DFT results

Measurements on IrLu (Pm-3m) find a formation enthalpy of -171 kJ/mol (298 K, high temperature calorimetry). Within r²SCAN+rVV10, B2 IrLu in Pm-3m is found to have a formation energy of -1.0 eV/atom.

Within HSE06, corrected for spin-orbit coupling, ZnIn2Te4 in I-4 is found to have a formation energy of -0.5 eV/atom.

Experimentally, CuGaTe2 (I-42d) has a formation enthalpy of -168.2 kJ/mol. Within SCAN, chalcopyrite copper gallium telluride is found to have a formation energy of -0.3 eV/atom.

Measurements on IrY (Pm-3m) find a formation enthalpy of -132 kJ/mol (powder, direct synthesis calorimetry at 1473 K). Within r²SCAN+rVV10, corrected for spin-orbit coupling, B2 IrY is found to have a formation energy of -0.8 eV/atom.

Within rVV10, Hg3Tl2Te4 in C2/c is found to have a formation energy of -0.1 eV/atom.

Within PBE+D3, hambergite (Be2BO4H) is found to have a formation energy of -2.4 eV/atom.

Experimentally, GaS (P63/mmc) has a formation enthalpy of -209.2 kJ/mol (298 K). β-gallium(II) sulfide was studied in MS2, where its formation energy equals -0.7 eV/atom.

Measurements on SbO2 (Pna21) find a formation enthalpy of -907.5 kJ/mol for Sb2O4 (cervantite, 298.15 K). Within RPA, diantimony tetroxide (SbO2) in Pna2_1 (based on the r2SCAN crystal structure) is found to have a formation energy of -1.5 eV/atom.

Experiment gives ErPt2 (Fd-3m) a formation enthalpy of -323.3 kJ/mol (powder, direct synthesis calorimetry). Within AM05, ErPt2 in Fd-3m is found to have a formation energy of -1.1 eV/atom.

Experiment gives TiO2 (P42/mnm) a formation enthalpy of -945 kJ/mol (rutile, 298 K). rutile titania in P4_2/mnm was studied in HSEsol, where its formation energy equals -3.3 eV/atom.

YbAgGe in P-62m was studied in vdW-DF3-opt2, where its formation energy equals -0.5 eV/atom.

Within MS2, pyrochlore lanthanum hafnium oxide is found to have a formation energy of -3.6 eV/atom.

Experiment gives PbSO4 (Pnma) a formation enthalpy of -1.5891 eV/atom (anglesite, 298 K). barite-type lead(II) sulfate was studied in BEEF-vdW, with its ensemble's spread, where its formation energy equals -1.4 eV/atom.

Experimentally, Sb2S3 (Pnma) has a formation enthalpy of -35.7 kcal/mol (291 K). Within HSE06, stibnite antimony sulfide is found to have a formation energy of -0.3 eV/atom.

AuLaSb2 in P4/nmm was studied in optB88-vdW, where its formation energy equals -0.8 eV/atom.

In the lab, ScCl3 (R-3) shows a formation enthalpy of -215 kcal/mol (BiI3 type, 298 K). scandium(III) chloride (ScCl3) in R-3 was studied in BEEF-vdW, where its formation energy equals -2.3 eV/atom.